First-principles data

Calculations on a zirconium dopant on a thulium site in AgSe$_{2}$Tm in P2$_{1}$2$_{1}$2$_{1}$, No. 19 with HSE06 (remark: 4f levels left out) yield a donor level (+/0) above E$_{v}$ of 1.31 eV, a donor level (+/0) below E$_{c}$ of 0.75 eV, an acceptor level (0/-) above E$_{v}$ of 1.98 eV and an acceptor level (0/-) below E$_{c}$ of 0.07 eV.
Calculations on Ti on Al's site in AlICl6 in P21 with HSE06 yield a transition level (+/-) above E$_{v}$ of 1.61 eV and a transition level (+/-) below E$_{c}$ of 1.81 eV.
With r²SCAN+rVV10, we obtain for Ba$_{6}$InRh in C2/m, No. 12 a formation energy of -0.19 eV per atom.
As measured, TiO2 (P42/mnm) has an ionisation energy of 7.67 eV (single crystal, (110) face, UPS work function plus XPS valence-band edge). Calculations on the (110) surface of titania(B) in C2/m, No. 12 (outermost layer O, subsurface O and Ti, from the bulk band edges) with HSE06 yield an ionisation energy of 8.51 eV.